First-principles data

SmBi₂O₄Cl (space group P4/mmm, no. 123) | PBEsol | calculated band gap 0.00 eV
Ni₃PdC (space group Pm3̄m, no. 221) | HSE06 | calculated band gap 0.00 eV
ZrNiSi (space group P4/nmm, no. 129) | HISS+SOC | calculated band gap 0.00 eV
TaMo₃C₂N₂ (space group P3m1, no. 156) | rev-vdW-DF2 | calculated band gap 0.00 eV
Ba₂AuCu₂ (space group R3̄m, no. 166), on the lattice of Ba2RhCu2 | HSE12 | calculated band gap 0.00 eV
HfMg₅ (space group Cmmm, no. 65) | HSE06 | calculated band gap 0.00 eV
Ca4Rh2NiPdZn2 (space group Cm) | HSEsol | calculated band gap 0.00 eV
GaPGeS (space group P3m1) | r2SCAN+rVV10 | calculated band gap 1.17 eV
MgZnSi2Sb4 (space group I-4) | HSE06 | calculated band gap 1.13 eV
HgSbP (space group P3m1, no. 156) | HSEsol | calculated band gap 0.00 eV
Al₄Ga₄P₃As₄Sb (space group Pm, no. 6) | LDA | calculated band gap 0.41 eV
Bi₂S₃ (space group R3̄c, no. 167), +1.6% uniaxial strain along [0001], other dimensions held | PBEsol | calculated band gap 0.94 eV; vs lab value: unstrained Bi2S3 (orthorhombic, Pnma): band gap 1.3 eV
Ga2Al4N3As3 (space group Pmm2) | HSE06 (remark: doubtful) | calculated band gap 0.30 eV
Cd5Zn3Se4Te4 (space group R3m) | HSE06 | calculated band gap 0.87 eV
Ge3SiO8 (space group R-3) | M06-2X | calculated band gap 8.07 eV
W₅Cu (space group Cmmm, no. 65) | HISS | calculated band gap 0.00 eV
MgPt₂In (space group I4/mmm, no. 139), -3% biaxial strain in the (001) plane | LDA | calculated band gap 0.00 eV
LaInAlSn (space group Pmmm) | HISS+SOC | calculated band gap 0.00 eV
WO₃ (space group Pbcn, no. 60), at 6 GPa | PBEsol (remark: doubtful: two programs disagree under PBEsol) | calculated band gap 1.52 eV; vs lab value: WO3 (P21/c): band gap 2.7 eV (n-type)
AgInSe2 (space group R-3m) | optB88-vdW | calculated band gap 0.00 eV; vs lab value: AgInSe2 (chalcopyrite, I-42d): band gap 1.24 eV (300 K)
ZrW₂Si₂ (space group P4/mbm, no. 127) | HSE06 | calculated band gap 0.00 eV
BaCaAg2P2 (space group P-3m1) | GAM | calculated band gap 0.26 eV
β-cristobalite-type GeO₂ (space group I4̄2d, no. 122) | mBJ | calculated band gap 6.53 eV; vs lab value: GeO2 (rutile, P42/mnm): band gap 4.6 eV (single crystal, spectroscopic ellipsometry)
Ga₈TeSe₇ (space group P3m1, no. 156), +1.5% uniaxial strain along [11-20] | GLLB-SC | calculated band gap 1.06 eV
BaBi₂ZrO₆ (space group R3̄, no. 148), at 1.5 GPa | WC | calculated band gap 2.24 eV
HfPdAgAl (space group F4̄3m, no. 216) | PBEsol+SOC | calculated band gap 0.00 eV
In₂S₃ (space group R3̄c, no. 167) | evGW0@r2SCAN | calculated band gap 1.49 eV; vs lab value: In2S3 (beta, tetragonal, I41/amd): band gap 2.0 eV (single crystal, optical absorption)
NiCoS₂ (space group P4̄m2, no. 115), +1% uniaxial strain along [100] | PBEsol+DMFT | calculated band gap 0.00 eV
Zn₃CdHg₂Se₄Te₂ (space group Cm, no. 8) | r2SCAN | calculated band gap 0.00 eV
AlAsO₄ (space group Cmcm, no. 63) | HSE06 | calculated band gap 5.07 eV
LaPdSn (space group P6̄2m, no. 189), +4.5% uniaxial strain along [11-20] | PBEsol+DMFT | calculated band gap 0.00 eV
Li₂CaMgBr₄Cl₂ (space group P1, no. 1), -1% uniaxial strain along [010] | M11 | calculated band gap 10.71 eV